DFT-LDA predicts that an ultrathin sheet of CuO₂Sn [P4mm] (1L) (remark: doubtful) has a density of states within about 0.2 eV of the Fermi energy of 0.227 states/eV per atom.

revPBE predicts that a (010) slab of titanium monosilicide (TiSi) [Cmmm] (4.1 Å thick film) has a WF of 3.25 eV.

GGA-PBEsol gives a neutral cadmium monovacancy (V_Cd) (site 1 of 2) in CdMgO₃Zn [P3m1] (36-site supercell, all Δμ = 0 relative to the elemental phases) a formation energy E_f of 5.06 eV.

GGA-PBE predicts that Cd₆SeTe₅ [P31m] has an electron effective mass of 0.05 m₀.

DFT-LDA gives a (100) slab of B11 AgTi [P4/nmm] (10.2 Å thick film) a calculated VBM–CBM gap of 0.00 eV.

GGA-PBE gives a niobium atom occupying a titanium lattice site (Nb_Ti) in Ge₂O₆SnTi [R3m] (site fraction 1/4) (remark: doubtful) a net magnetic moment of the simulation cell (spin only) of 0.406 μ_B and a max. atomic spin moment m_s of 0.075 μ_B.

r²SCAN gives a (101̄1) slab of CuPt [R3̄m] (9.2 Å thick film) a WF of 5.21 eV.

DFT-LDA predicts that a platinum atom occupying an iridium lattice site (Pt_Ir) in IrRu₅ [R32] (site fraction 1/4) (remark: doubtful: it includes the strain energy of another functional's geometry) has a substitutional energy of 0.28 eV.

HSE gives a neutral Zr vacancy in Li2ZrN2 [P-3m1] (45-atom cell) (remark: doubtful: the moment doesn't fit the electron count, so bands are partly filled on this k-mesh) a calculated largest eigenvalue gap in the neighborhood of the Fermi level of 1.843 eV, a calculated energy gap between occupied and unoccupied states of 0.000 eV, a net magnetic moment of the simulation cell (spin only) of 3.75 μ_B and a max. atomic spin moment m_s of 0.387 μ_B.

r²SCAN gives MoNiPt₄Si₅W [Pm] a mass per unit volume of 11.88 g/cm^3, an average distance from each atom to its closest neighbor of 2.426 Å, an a-axis lattice constant of 5.494 Å, a unit-cell parameter b of 3.417 Å, a c of 9.381 Å and a β (conventional cell) of 91.82 degrees.

GGA-PBE gives a (010) thin film of calcium fluoride (CaF₂) (roughly 8 Å in thickness, outermost F sites occupied by Br) an ionisation energy of 5.95 eV.

GGA-PBEsol predicts that ordered Hf₀.₅Ti₀.₅C [P4/mmm] has an enthalpy of formation of -0.88 eV/atom.

DFT-LDA gives an ultrathin sheet of ordered GaSe₀.₈₇₅S₀.₁₂₅ [Cm] (1L) an ionisation energy of 6.09 eV.

PET-MAD-S 1.6 (machine-learned potential) gives NaNbO3 [R3c] a V/N of 11.9 Å^3/atom. As measured, it has a volume of 11.93 Å³/atom (84 K, diffraction).

r2SCAN+D3(BJ)-ATM predicts that a neutral tantalum monovacancy (V_Ta) (site 1 of 2) in LaO₈Ta₂Y [C2] (cell size N_atoms = 24) has a net magnetic moment of the simulation cell (spin only) of 1 μ_B and a max. atomic spin moment m_s of 0.299 μ_B.

r²SCAN gives a fluorine atom occupying an oxygen lattice site (F_O) (next to 5 La, 2 O and 1 Sc) in La₃O₆Sc [Amm2] (16.7% F doping) a net magnetic moment of the simulation cell (spin only) of 1 μ_B and a max. atomic spin moment m_s of 0.182 μ_B.

optB86b-vdW gives Pb substituting for Nb (site 1 of 2) in Ta2Nb4CN2 [C2] (8.33% Pb) a density of states within about 0.4 eV of the Fermi energy of 0.430 states/eV per atom.

GGA-PBEsol predicts that a neutral carbon monovacancy (V_C) (next to 3 Si and 1 Ta) in C₂SiTa [P6₃mc] (32-site supercell, all Δμ = 0 relative to the elemental phases) has a formation energy E_f of 1.82 eV.

GGA-PBE predicts that a (110) slab of Fe₂NiPt [Pmmm] (6.4 Å thick film) has a WF of 4.94 eV.

SevenNet-0 (machine-learned potential) predicts that a (112̄0) slab of NiAs-type manganese antimonide [P6₃/mmc] (8.2 Å thick film) has a surface energy per unit area of 0.88 J/m2.

DFT-LDA predicts that the (11-20) surface of TiSi3C4 [P3m1] (4.7 Å film) (remark: doubtful: it includes the strain energy of another functional's geometry) has a surface energy per unit area of 2.72 J/m2.

GGA-PBEsol predicts that GeS₅Se₃Sn₃ [P1] has an enthalpy of formation of -0.34 eV/atom.

GGA-PBEsol predicts that Cs₂F₅HMn [I4mm] has a V/N of 19.1 Å^3/atom.

PET-OMat-S (machine-learned potential) predicts that a neutral nitrogen monovacancy (V_N) (site 4 of 4) in InN₆Sc₅ [P2/m] (24-site supercell, all Δμ = 0 relative to the elemental phases) has a formation energy E_f of 3.92 eV.

GGA-PBEsol gives a scandium atom occupying a zirconium lattice site (Sc_Zr) in C15 V₂Zr (site fraction 1/8) a density of states within about 0.4 eV of the Fermi energy of 1.795 states/eV per atom.

GGA-PBEsol gives Sc substituting for Ti in ZrTiPt6 [P63/mmc] (1 in 4) a density of states within about 0.4 eV of the Fermi energy of 0.366 states/eV per atom.

rVV10 predicts that a silicon atom occupying a nitrogen lattice site (Si_N) in silver nitrite (AgNO₂) [Imm2] (site fraction 1/8) has a substitutional energy of -2.93 eV.

GGA-PBEsol predicts that a (112̄0) slab of AgClLi₃P [R3m] (10.6 Å thick film) has a surface energy per unit area of 0.37 J/m2.

EAM (force field) predicts that a (100) slab of ordered Ti₀.₅Zr₀.₅ [Pmmn] (6.1 Å thick film) has a surface energy per unit area of 1.56 J/m2.

PET-OMat-S (machine-learned potential) gives GePdPtSi [Pmn2₁] an enthalpy of formation of -0.54 eV/atom.

GGA-PBEsol gives the (11-20) surface of S [Pm-3m] (12.5 Å film) a surface energy per unit area of 0.33 J/m2.

GGA-PBEsol predicts that Bi substituting for Sn in HfSnO4 [Cmmm] (under +3% of biaxial strain in the (001) plane ({001} on the underlying tetragonal axes), 1 in 4) (remark: doubtful) has a net magnetic moment of the simulation cell (spin only) of 0.182 μ_B and a max. atomic spin moment m_s of 0.035 μ_B.